Simulation summary

Task: estimate the SOGGA result for Zn2HgCdSe4 (R3m).
Answer: c44 16.69 GPa, Hill-averaged Poisson ratio 0.353, isotropic aggregate VP 3.647 km/s, shear sound speed (polycrystalline) 1.739 km/s and Debye temperature derived from elastic moduli 198.8 K

Q: What does PBEsol give for RhInF6 (R-3)?
A: The atomic volume is 13.2 Å³/atom.

Q: What does HSE06 give for AgAuCaBa (F-43m) (remark: without LO-TO splitting)?
A: The highest optical phonon frequency at Γ is 137 cm⁻¹.

Q: What does PBEsol give for Sc3Se2S (Immm) (uniaxially strained by +2% along [001]) (remark: without LO-TO splitting)?
A: The highest optical phonon frequency at Γ is 371 cm⁻¹.

Q: What does r2SCAN+D3(BJ)-ATM give for TiZrS6 (Pm) (strained +5.4% in shear between [010] and [001])?
A: The energy relative to the unstrained structure is 3.250 meV atom⁻¹ and the stress in shear is 0.936 GPa.

Task: estimate the PBEsol result for Cu7Ru (P4/mmm).
Answer: heat of formation 0.16 eV per atom

Task: estimate the HISS result for AuFe4Sc (F-43m).
Answer: magnetic moment 1.74 μB per atom

Q: What does SCAN0 give for zircon-type lanthanum vanadate?
A: The calculated E_gap is 5.57 eV.
Experiment gives LaVO4 (P21/c) an optical gap of 3.4 eV (roughly, from a Tauc plot that assumes an indirect gap, at room temperature, by diffuse reflectance, on a polycrystal).

Task: estimate the r2SCAN+D4 result for Bi2Se3 (R-3c).
Answer: atomic volume 31.0 Å³/atom
In the lab, Bi2Se3 (R-3m) shows a volume of 28.38 Å³/atom (diffraction).

Task: estimate the HSE06 result for Cd3BaO4 (Cmmm).
Answer: heat of formation -1.25 eV per atom

Task: estimate the HISS result for SnCd2SiAsSb3 (P1).
Answer: reciprocal of the direction-averaged inverse hole effective mass 0.129 m0

Q: What does r²SCAN give for TlScK2I6 (R3)?
A: The density ρ is 3.995 g cm⁻³, the mean NN distance is 3.081 angstrom, the a-axis lattice constant is 8.523 angstrom, the c-axis length is 21.58 angstrom and the Sc-site bond length averaged over the 6 nearest neighbours is 2.912 angstrom.

Task: estimate the PBEsol+SOC result for WNi (P4/mmm).
Answer: density of states N(E) averaged over approximately EF ± 0.2 eV 0.899 states/eV per atom

Q: What does PBEsol give for CoWZrSi2 (I-4m2) (-3% (110) biaxial strain)?
A: The atomic volume is 14.5 Å³/atom.

Task: estimate the r²SCAN result for InBaLiSb2 (I-4m2).
Answer: reciprocal of the direction-averaged inverse hole effective mass 0.087 m0

Task: estimate the HSE06 result for Bi2Te3 (P21/m).
Answer: calculated E_gap 1.36 eV
In the lab, Bi2Te3 (Sb2Te3 type) shows a band gap of 0.13 eV (single crystal, 290 K, indirect, nearly intrinsic crystal, optical transmission).

Q: What does r²SCAN give for Al5N3P2 (R-3m)?
A: The density ρ is 3.639 g cm⁻³, the mean NN distance is 2.197 angstrom, the a-axis lattice constant is 3.047 angstrom, the c-axis length is 40.67 angstrom and the average Al-site bond length (first coordination sphere) is 2.182 angstrom.

Q: What does r²SCAN give for BiSnInPd3 (R3)?
A: The density ρ is 10.18 g cm⁻³, the mean NN distance is 2.753 angstrom, the a-axis lattice constant is 6.342 angstrom, the c-axis length is 10.70 angstrom and the Pd-site bond length averaged over the 8 nearest neighbours is 2.848 angstrom.

Q: What does r²SCAN give for Nb3Ta4 (P6/mmm)?
A: The a-axis lattice constant is 5.211 angstrom, the c-axis length is 5.488 angstrom, the density ρ is 12.90 g cm⁻³, the mean NN distance is 2.712 angstrom and the mean interatomic distance between niobium and its 4 nearest neighbouring atoms is 2.606 angstrom.

Task: estimate the LDA result for AsTe2 (C2/m) (remark: without LO-TO splitting).
Answer: highest optical phonon frequency at Γ 202 cm⁻¹

Q: What does r2SCAN+D3(BJ)-ATM give for Ga2Ru2Ge (P-3m1)?
A: The heat of formation is -0.22 eV per atom.

Q: What does MACE-MPA-0 (machine-learned potential) give for Al3Pd2Ru (P4/mmm)?
A: The atomic volume is 14.1 Å³/atom.

Q: What does PBEsol give for YLaO2Te (I4mm)?
A: The Debye temperature derived from elastic moduli is 290.1 K.

Q: What does TASK give for Pb2MgS3 (Immm) (remark: doubtful)?
A: The reciprocal of the direction-averaged inverse hole effective mass is 0.408 m0.

Task: estimate the PBEsol result for Pd2Pt (P-3m1).
Answer: density of states N(E) averaged over approximately EF ± 0.4 eV 1.626 states/eV per atom

Task: estimate the LAK result for AlNiFeTi (F-43m) (under biaxial strain of +4.5% in the (001) plane, other dimensions fixed) (remark: doubtful).
Answer: density of states N(E) averaged over approximately EF ± 0.2 eV 0.565 states/eV per atom, Fermi-surface average of vF 3.049 10⁵ m/s, spin polarisation near the Fermi level 4.72 % and highest spin magnetic moment among all atomic sites 1.763 μB

Task: estimate the HISS result for AgAl4 (I4/mmm) (remark: doubtful: the k-mesh, or the interpolation on it, may be too coarse; without LO-TO splitting).
Answer: highest optical phonon frequency at Γ 295 cm⁻¹

Q: What does MACE-MPA-0 (machine-learned potential) give for Co6NbTa (P4/mmm)?
A: The c44 is 147.1 GPa, the Hill-averaged Poisson ratio is 0.294, the isotropic aggregate VP is 6.033 km/s, the shear sound speed (polycrystalline) is 3.260 km/s and the Debye temperature derived from elastic moduli is 470.8 K.

Task: estimate the PBEsol result for Ag2AlBS4 (I-4).
Answer: lowest zone-center optical phonon frequency (negative if imaginary) 35.22 cm⁻¹, average high-frequency dielectric constant 7.042, mean κ_lat (T = 300 K) 1.404 W m⁻¹ K⁻¹, lattice thermal conductivity perpendicular to the c axis at 300 K 1.460 W m⁻¹ K⁻¹, c-axis lattice thermal conductivity at 300 K 1.293 W m⁻¹ K⁻¹ and average κL at 300 K (isotopically pure) 1.419 W m⁻¹ K⁻¹

Task: estimate the PBEsol result for Mg2BeHgZn2Te6 (C2) (remark: doubtful).
Answer: static dielectric constant ε0 11.3

Task: estimate the r²SCAN result for SnPbK2Cl6 (R3).
Answer: electron effective mass 0.90 m0

Task: estimate the HSE06 result for TiCu4Te3S (Cm).
Answer: calculated E_gap 1.57 eV